{"compound": "SnS2", "system": "sheet, +4.5% biaxial strain in its plane", "method": "LDA", "EA [eV]": 5.6}
{"compound": "TaSiC2", "space_group": "No. 156", "system": "uniaxial strain ε = -1.2% along [0001]", "method": "PBEsol", "calculated band gap [eV]": 0.0}
{"compound": "Pd3NiGe2Si2", "space_group": "No. 6", "system": "(001) plane strained biaxially by -1%", "method": "MACE-MPA-0 (machine-learned potential)", "strain-induced change in total energy [meV atom⁻¹]": 1.655, "mean in-plane stress (negative in compression) [GPa]": -1.804}
{"compound": "Li2GeTeO6", "space_group": "R3", "system": "+2% biaxial strain in the (0001) plane, other dimensions held", "method": "PBE", "average nearest-neighbor distance ⟨dNN⟩ [angstrom]": 1.952, "shortest Li–neighbor distance in the first coordination shell [angstrom]": 2.027, "longest center-to-vertex distance in the Li coordination polyhedron [angstrom]": 2.239}
{"compound": "CdZnTe2", "space_group": "No. 115", "system": "(110) plane strained biaxially by +1.2%", "method": "PBE+D3(BJ)", "V/N [Å^3/atom]": 32}
{"compound": "CdI2-type MgI2", "system": "(0001) plane strained biaxially by +2.4%", "method": "PBE+D3", "remark": "doubtful", "lowest zone-centre optic mode frequency (negative when imaginary) [cm⁻¹]": 62.77}
{"compound": "TaNbN2", "space_group": "No. 44", "method": "PBEsol", "effective mass of electrons [m0]": 0.45}
{"compound": "oxygen-deficient perovskite Ca2Mn2O5", "method": "PBE+U", "a-axis lattice constant [angstrom]": 5.550, "unit-cell edge length b [angstrom]": 10.15, "lattice constant c [angstrom]": 3.856}
{"compound": "PtCuAl", "space_group": "No. 216", "method": "PBE", "V/N [Å^3/atom]": 16}
{"compound": "TiTaNb2Co8", "space_group": "R3m", "method": "MACE-MPA-0 (machine-learned potential)", "elastic stiffness constant C44 [GPa]": 67.26, "Hill-averaged Poisson ratio": 0.353, "longitudinal sound velocity vl (polycrystalline) [km s⁻¹]": 5.736, "S-wave velocity of the polycrystalline material [km s⁻¹]": 2.737, "θD from the mean sound velocity [K]": 392.8}
{"compound": "Ga2SbF", "space_group": "No. 166", "method": "PET-MAD-S 1.6 (machine-learned potential)", "V/N [Å^3/atom]": 18}
{"compound": "Pb2O3", "space_group": "No. 14", "system": "uniaxial strain ε = +2.4% along [100]", "method": "PBE", "effective mass of electrons [m0]": 1.45}
{"compound": "wurtzite GaN", "space_group": "No. 186", "method": "PBE", "V/N [Å^3/atom]": 12, "expt.": "volume 11.52 Å³/atom (diffraction)"}
{"compound": "Au2CuSn3", "space_group": "No. 8", "method": "PET-OMat-S (machine-learned potential)", "enthalpy of formation [eV atom⁻¹]": -0.1}
{"compound": "SnGe6C", "space_group": "No. 156", "system": "uniaxially strained by +3% along [0001], zero transverse strain", "method": "GFN1-xTB (tight binding)", "DOS within ~0.2 eV of EF [states/eV per atom]": 0.156, "strain-induced change in total energy [meV atom⁻¹]": 7.289, "uniaxial normal stress (compression negative) [GPa]": 3.567}
{"compound": "Nb2O5", "space_group": "Pbam", "system": "-1.5% biaxial strain in the (001) plane", "method": "HSE06", "calculated band gap [eV]": 3.9, "expt.": "unstrained Nb2O5 (phase not stated): band gap 3.41 eV"}